Zr2InAl [Cmmm] by DFT (PBEsol) → atomic volume 20 Å3/atom
BaPd2P4 [I4/mmm, tetragonal] by DFT (r2SCAN) → atomic volume 20 Å3/atom
ZnTe [F-43m], +1.5% biaxial strain in the (111) plane by PET-OMAD-S (machine-learned potential) → atomic volume 29 Å3/atom [lab value: unstrained ZnTe (F-43m): volume = 28.22 Å³/atom (diffraction)]
Ta5NbTe6 [P-62m, hexagonal] by DFT (PBEsol) → atomic volume 21 Å3/atom
aluminum diboride [P6/mmm, hexagonal] by DFT-LDA → atomic volume 8 Å3/atom
TiNbRu3Ga [Amm2, orthorhombic], +3% uniaxial deformation along [001] by PET-OMat-S (machine-learned potential) → atomic volume 15 Å3/atom
CsCdBi [P4/nmm] by hybrid DFT (HSE06) → atomic volume 40 Å3/atom
Zr4GeSi [I422] by MS-B86bl → atomic volume 20 Å3/atom
Y3AsBi2 [P-3m1, trigonal] by r²SCAN+SOC → atomic volume 29 Å3/atom
Hf2TiN2 [R-3m, rhombohedral] by BEEF-vdW → atomic volume 13 Å3/atom
Hg3ZnSeTe3 [Pmm2, orthorhombic], (001)-plane biaxial strain: +2.4% by GAM → atomic volume 36 Å3/atom
α-Ta2C [P-3m1] by optB88-vdW → atomic volume 14 Å3/atom [lab value: volume = 13.77 Å³/atom (293 K, diffraction)]